At the DFT-PBEsol level, the point defect V<sub>N</sub><sup>0</sup> in C<sub>3</sub>Hf<sub>2</sub>NZr<sub>2</sub> [R-3m, #166] (simulation box of 32 atoms) shows an average DOS within approximately ±0.4 eV of the Fermi level of 0.188 states/eV per atom.
According to MS2, a (1 0 0)-oriented surface of Al<sub>4</sub>GaP<sub>5</sub> [I-4, #82] (17.3 Å thick film) has a valence band maximum below the vacuum level of 5.8 eV.
According to HSE06@PBE, a 2D sheet of Sb<sub>2</sub>Se<sub>2</sub>Te [R3m, #160] (2-layer-thick film) (remark: doubtful) has a valence band maximum below the vacuum level of 5.5 eV.
According to HSEsol, a (0 1 0)-oriented surface of monoclinic Cu<sub>2</sub>S<sub>3</sub>Sn (16.9 Å thick film) has a valence band maximum below the vacuum level of 5.4 eV. Measurements on Cu2S3Sn (Cc) find an ionisation energy of 5.18 eV (powder, photoemission yield spectroscopy).
At the DFT-PBEsol level, a 2D sheet of Ga<sub>5</sub>InS<sub>3</sub>Se<sub>3</sub> shows a mixing enthalpy ΔH<sub>mix</sub> with respect to In<sub>2</sub>SeS and Ga<sub>2</sub>SeS in the same 2D structure of 6.982 meV per atom.
At the DFT-PBEsol level, a (0 0 1)-oriented surface of Ge<sub>3</sub>Sn<sub>4</sub> [C2/m, #12] (6.1 Å thick film) shows a vacuum work function of 4.1 eV.
At the DFT-PBE level, CoFe<sub>3</sub>Ni<sub>4</sub> [Pm, #6] (remark: doubtful: it includes the strain energy of another functional's geometry) shows an E<sub>form</sub> of 0.0 eV/atom.
According to DFT-PBEsol, the point defect V<sub>C</sub><sup>0</sup> (next to 6 Mo) in C<sub>3</sub>Mo<sub>2</sub>W [P-6m2, #187] (simulation box of 24 atoms) has an average DOS within approximately ±0.4 eV of the Fermi level of 0.351 states/eV per atom.
At the DFT-PBE level, a (1 0 0)-oriented surface of Au<sub>3</sub>In [Pmmn, #59] (9.4 Å thick film) shows a vacuum work function of 4.7 eV.
According to DFT-PBEsol, Li2ScInO4 [I-4m2] has a B<sub>0</sub> of 107 GPa.
At the DFT (LDA) level, a (11-20)-oriented surface of Ge<sub>2</sub>PbSn [R3m, #160] (4.5 Å thick film) shows a surface energy σ of 0.7 J m⁻².
According to DFT-PBE, O<sub>2</sub>Si [C222<sub>1</sub>, #20] has a volume per atom of 16 Å³ per atom. Experiment gives it a volume of 15.08 Å³/atom (diffraction).
At the rev-vdW-DF2 level, a 2D sheet of Bi<sub>2</sub>PbSe<sub>4</sub> [R-3m, #166] (1 monolayer) shows a mean distance to the closest neighbouring atom of 2.952 angstrom, a thickness between the outermost atoms of 10.67 angstrom and a unit cell dimension a of 4.199 angstrom.
At the PET-OMat-S (machine-learned potential) level, a (1 0 0)-oriented surface of CuMgP [Pnma, #62] (9.7 Å thick film) shows a surface energy σ of 0.8 J m⁻².
At the DFT-PBEsol level, a (001)-cut slab of O<sub>2</sub>Zr (about 8 Å thick, with selenium in place of the outermost oxygen) shows a valence band maximum below the vacuum level of 5.9 eV.
According to DFT (LDA), CCoIr<sub>3</sub> [P4/mmm, #123] has an E<sub>form</sub> of 0.5 eV/atom.